Simulation summary

1. fcc Co: WC N(E) within ~0.4 eV of E_F 1.135 states/eV per atom, spin polarisation near the Fermi level -60.83 %, largest atomic spin magnetic moment 1.689 μ_B [experiment: Co (cubic close-packed (fcc), nanocrystalline, Fm-3m): ordered moment 1.8 μB (film, 21.6 nm, for Co, 300 K, SQUID magnetometry)]
2. AgSe (110) (F-43m), 10.3 Å slab: PBE theoretical E_gap 0.00 eV
3. AsGa2In2PSb2 (Pm): PBE theoretical E_gap 0.00 eV
4. Ge2W (001) (I4/mmm), 12.3 Å slab: PBE N(E) within ~0.2 eV of E_F 0.754 states/eV per atom
5. Sc2GaAlO6 (R3), neutral Al vacancy, 40-atom cell: vdW-DF-C09 cell spin magnetic moment 3 μ_B, largest atomic spin magnetic moment 0.520 μ_B
6. NbWS2Se2 (P3m1), neutral W vacancy, 24-atom cell, from the pure elements: PBEsol (remark: doubtful: it includes the strain energy of another functional's geometry) defect formation enthalpy ΔH_f 5.18 eV
7. Si (Cmcm), neutral Si vacancy (VSi) (site 2 of 2), 32-atom supercell at +1% equibiaxial strain parallel to (11-20), pure elements as reservoirs: optB88-vdW (remark: doubtful: it includes the strain energy of another functional's geometry) defect formation enthalpy ΔH_f 3.35 eV
8. orthorhombic GeS, two-dimensional crystal, 1-layer-thick film: PBE0@PBE CBM depth below vacuum 2.68 eV [experiment: GeS (Pnma): electron affinity 4.11 eV (photoemission ionisation energy minus band gap)]
9. CCaFKO3 (11-20) (P-6m2), 12.9 Å slab: WC CBM depth below vacuum 1.13 eV
10. AgIn2 (P-3m1): MACE-MPA-0 (machine-learned potential) atomic volume 23.5 Å^3/atom [experiment: AgIn2 (I4/mcm): volume 22.17 Å³/atom (diffraction)]
11. Al2GaInO6 (R3), Sn at the In position (SnIn), 1 in every 4 substituted: SevenNet-0+D3(BJ) (machine-learned potential) substitutional energy 0.44 eV
12. AlCCrNb (P63mc), Cl at the C position (ClC), 1 in every 8 substituted: LDA N(E) within ~0.4 eV of E_F 0.599 states/eV per atom